Simulation summary

We ran r2SCAN+D3(BJ) on 1T-tantalum disulfide and found that its enthalpy of formation is -1.24 eV per atom. In the lab, TaS2 (phase not stated) shows a formation enthalpy of -354 kJ/mol (298.15 K).
When a 2D form of BiSbTe3 (R3m) (layer count 1) is calculated with PBE+D3(BJ), the enthalpy of formation is -0.08 eV per atom.
When AlGa2As2Sb (P3m1) is calculated with TPSS (remark: doubtful: it includes the strain energy of another functional's geometry), the enthalpy of formation is -0.27 eV per atom.
We ran PBE on B2 MgAu (Pm-3m) (remark: doubtful: it includes the strain energy of another functional's geometry) and found that its enthalpy of formation is -0.60 eV per atom.
We ran PET-OMAD-S (machine-learned potential) on HgSr (Pm-3m) and found that its enthalpy of formation is -0.58 eV per atom.
We ran r2SCAN+D3(BJ) on SnCuO2 (P4mm) (remark: doubtful: it includes the strain energy of another functional's geometry) and found that its enthalpy of formation is -0.86 eV per atom.
When ilmenite-type zinc metastannate (R-3) is calculated with PBE+D3, the enthalpy of formation is -1.57 eV per atom.
We ran PBEsol on RbCsTeBr6 (F-43m) and found that its enthalpy of formation is -1.34 eV per atom.
When Nb3Ta3C5N (C2) is calculated with PET-OMat-S (machine-learned potential), the enthalpy of formation is -0.34 eV per atom.
We ran PBE+D3(BJ) on ordered GaTe0.5Se0.5 (R3m) and found that its enthalpy of formation is -0.41 eV per atom.
When WSSe (R3m) is calculated with r2SCAN+rVV10 (remark: doubtful: it includes the strain energy of another functional's geometry), the enthalpy of formation is -0.77 eV per atom.
We ran PET-MAD-S 1.6 (machine-learned potential) on MoSiC2 (P3m1) and found that its enthalpy of formation is 0.24 eV per atom.
When corundum-type indium oxide is calculated with r2SCAN+D4 (remark: doubtful: it includes the strain energy of another functional's geometry), the enthalpy of formation is -1.91 eV per atom. As measured, it has a formation enthalpy of -925.92 kJ/mol, or -1.9193 eV/atom (α, 298 K).
When a 2D form of ordered WS1.5Se0.5 (Pm) (layer count 1) is calculated with PBE+D3(BJ), the enthalpy of formation is -0.74 eV per atom.
We ran PBEsol on a 2D form of ordered W0.5Mo0.5O3 (Pm) (layer count 1) (remark: doubtful: it includes the strain energy of another functional's geometry) and found that its enthalpy of formation is -2.06 eV per atom.
When AlGaSbAs (I212121) is calculated with PBE, the enthalpy of formation is -0.28 eV per atom.
When rhombohedral aluminum carbide is calculated with PBEsol, the enthalpy of formation is -0.11 eV per atom. In the lab, it shows a formation enthalpy of -0.3195 eV/atom (298 K).
We ran PBEsol on BaC2N2S2 (C2/c) and found that its enthalpy of formation is -0.49 eV per atom.
When W3Cr (Fm-3m) is calculated with PET-OMat-S (machine-learned potential), the enthalpy of formation is 0.06 eV per atom.
When ordered HgTe0.25S0.75 (P-43m) is calculated with r2SCAN, the enthalpy of formation is -0.20 eV per atom.
We ran LDA on ordered Sn0.25Si0.75 (P3m1) (remark: doubtful: it includes the strain energy of another functional's geometry) and found that its enthalpy of formation is 0.15 eV per atom.
When AlB2-type zirconium diboride is calculated with LDA (remark: doubtful: it includes the strain energy of another functional's geometry), the enthalpy of formation is -1.08 eV per atom. In experiments on it, the formation enthalpy is -78 kcal/mol (hexagonal).
When Ti2CN (P-3m1) is calculated with optB88-vdW (remark: doubtful: it includes the strain energy of another functional's geometry), the enthalpy of formation is -1.28 eV per atom.
When NaNCO (R3m) is calculated with LDA, the enthalpy of formation is -1.06 eV per atom. As measured, it has a formation enthalpy of -405 kJ/mol (298.15 K, critically evaluated thermochemical data).
We ran PBE on ZnMgGe2O6 (R3) (remark: doubtful: it includes the strain energy of another functional's geometry) and found that its enthalpy of formation is -1.82 eV per atom.
When ordered Mg0.8Cd0.2Se (R3m) is calculated with LAK (remark: doubtful: it includes the strain energy of another functional's geometry), the enthalpy of formation is -1.30 eV per atom.
We ran LDA on zirconium nitride chloride (ZrNCl) (R-3m) and found that its enthalpy of formation is -2.25 eV per atom.
We ran MS2 on ordered PbS0.5Se0.5 (P4/mmm) (remark: doubtful: it includes the strain energy of another functional's geometry) and found that its enthalpy of formation is -0.53 eV per atom.
We ran PBEsol+D3 on Bi2Sb2Se3Te3 (C2/m) (remark: doubtful: it includes the strain energy of another functional's geometry) and found that its enthalpy of formation is -0.26 eV per atom.
When MoCoGe2 (P21) is calculated with PET-OMat-S (machine-learned potential), the enthalpy of formation is -0.09 eV per atom.
When a sheet of SnCuS2 (P4mm) (1 layer) is calculated with LDA (remark: doubtful: it includes the strain energy of another functional's geometry), the enthalpy of formation is -0.11 eV per atom.
We ran PET-OMat-S+D3(BJ) (machine-learned potential) on a 2D form of Sn2TeSSe2 (P2/m) (layer count 1) and found that its enthalpy of formation is -0.23 eV per atom.